MACE-MPA-0 (machine-learned potential) predicts that Ti2Pd3 (Cmcm) has a formation energy per atom of -0.60 eV atom⁻¹. PET-OMAD-S (machine-learned potential) predicts that W2MoGe2Si4 (Imm2) has an atomic volume of 13.8 Å3/atom. LDA gives the (110) face of NbN (I4_1md) (17.5 Å film) (remark: doubtful: it includes the strain energy of another functional's geometry) an E_surf of 3.42 J/m^2. PBEsol gives Ba5Si3 (P4/ncc) (remark: doubtful: the average over energy may be far from the value at the Fermi level itself, and can even change the other way) a density of states within about 0.4 eV of the Fermi energy of 0.651 states/eV per atom. LDA gives B20 NiSi (P2_13) an atomic volume of 10.9 Å3/atom. Measurements on NiSi (Pnma) find a volume of 12.10 Å³/atom (diffraction). MACE-MPA-0 (machine-learned potential) gives the (001) surface of ZrSiSe (P4/nmm) (16.7 Å film) an E_surf of 0.23 J/m^2. PBE gives a neutral Zr-on-Hf antisite (site 2 of 2) in Hf3ZrO8 (P-4m2) (48-atom cell) a calculated widest band gap in the vicinity of the Fermi level of 4.431 eV and a calculated E_gap (HOMO-LUMO) of 4.431 eV. PET-OMat-S+D3(BJ) (machine-learned potential) gives In2AsSb (Pmn2_1) an atomic volume of 31.7 Å3/atom.